r2SCAN+rVV10 run on NiAs-type NbS finished: volume = 15.5 Å³/atom [experimental value: volume 15.42 Å³/atom (diffraction)]
HSE06+D3 run on Hg2CdSeS2 (Cmc2_1) finished: theoretical band gap = 0.88 eV
vdW-DF3-opt2 run on monoclinic TaTe2 (C2/m) finished: magnetic moment = 0.00 μB/atom
r2SCAN+rVV10 run on CsGaP (C2/m), (201) surface finished: surface energy = 0.22 J/m2
HSE06, as a correction to r2SCAN+rVV10 run on HgWO4 (mercury tungsten oxide) (C2/c), (111)-oriented surface finished: ionisation energy by HSE06 = 8.15 eV, electron affinity by HSE06 = 4.51 eV
DFT-r2SCAN run on intermetallic PrPdPb(11-21) surface (P-62m) finished: surface energy = 0.89 J/m2
r2SCANh run on NaAg15Ga16Te8S24 (P1) finished: theoretical band gap with spin-orbit coupling = 2.01 eV, density = 5.00 g/cm³, energy above competing phases = 28 meV/atom
DFT-r2SCAN run on Th2Ni7 (R-3m) finished: shear modulus = 58 GPa, Young's modulus = 156 GPa
DFT-r2SCAN run on Mg7Si8O22(O2) (C2/m), (110)-oriented surface finished: ionization potential = 7.76 eV
r2SCAN, with HSE06's ε∞ run on fergusonite GdNbO4 finished: static dielectric constant = 20.3
DFT-r2SCAN run on HfCuGe (hafnium copper germanide) (Pnma), (210)-oriented surface finished: work function = 4.34 eV
DFT-r2SCAN run on Cu2GeTeS2(100) surface (Cc) finished: surface energy = 0.36 J/m2
DFT-r2SCAN run on intermetallic NbMo(111) surface (Fd-3m) finished: work function = 3.60 eV
G₀W₀@r2SCAN (with r2SCAN's spin-orbit coupling added) run on ZnIn4P4S (R3m) finished: theoretical least direct gap by G0W0 with spin-orbit coupling = 1.42 eV, theoretical excess of the least direct gap over the band gap by G0W0 with spin-orbit coupling = 0.00 eV
DFT-r2SCAN run on Y2AsS (R-3m) finished: bulk modulus = 88 GPa
r2SCANh run on Sc17AlIr6O36 (scandium aluminum iridium oxide) (P1) finished: theoretical band gap = 3.48 eV